Calculations on an atomically thin sheet of calcium hydride chloride (CaHCl) with PBE0@PBE yield a calculated smallest direct gap of 5.921 eV.
Calculations on In4Te2SeS (space group P3m1) (-1% uniaxial strain along [11-20]) with PET-OMat-S+D3(BJ) (machine-learned potential) yield an energy relative to the unstrained cell of 0.482 meV/atom and a uniaxial stress, positive in tension of -0.496 GPa.
Calculations on PtPdNi4 (space group R-3m) with WC yield a net magnetic moment of 0.31 μB per atom.
With DFT-PBE, we obtain for beta-diplatinum silicide (+3% uniaxial strain along [1-100], other dimensions held) a density of states within about 0.2 eV of the Fermi level of 0.203 states/eV per atom.
With DFT (LDA), we obtain for Ba2NCl (space group R-3m) a volume of 25.9 Å³ per atom.
With DFT (LDA), we obtain for WMoS4 (space group P-6m2) a calculated band gap of 0.73 eV. Measurements on WMoS4 (alloy, P63/mmc) find a band gap of 1.4 eV (photoluminescence at ambient conditions).
With DFT-r2SCAN, we obtain for beta-H2CoO2 a spin polarisation near the Fermi level of -100 % and a largest spin moment on one atom of 2.705 μB.
With DFT-PBEsol, we obtain for CaAl2HfO6 (space group Imm2) a longest distance from Hf to its first shell of neighbours of 2.098 Å.
With WC, we obtain for Ag2CoPb (space group Fm-3m) (remark: not the ground state) a density of states within about 0.2 eV of the Fermi level of 0.928 states/eV per atom, a mean Fermi velocity of 2.722 10⁵ m/s, a spin polarisation near the Fermi level of -68.92 % and a largest spin moment on one atom of 1.623 μB.
Calculations on an atomically thin sheet of zirconium(IV) sulfide (ZrS2) (-1.5% biaxial strain in its plane) with HSEsol yield an ionization potential of 6.97 eV.
Calculations on delafossite ScCuO2 (space group R-3m) (at 4.5 GPa) with DFT-PBEsol yield a lattice constant a of 3.164 Å, a lattice constant c of 16.93 Å, a density of 4.768 g/cm³, a mean distance to the nearest neighbour of 1.876 Å, a shortest distance from Cu to its first shell of neighbours of 1.805 Å and a longest distance from Cu to its first shell of neighbours of 1.805 Å. Experimentally, ScCuO2 (3-layer polytype, R-3m) at ambient pressure has a = 3.223, c = 17.071 Å (powder X-ray diffraction).
Calculations on K2SrH2Br2 (space group P4/mmm) (on the lattice of K2CaH2Br2) with AM05+U yield a mean electron effective mass of 0.73 electron masses.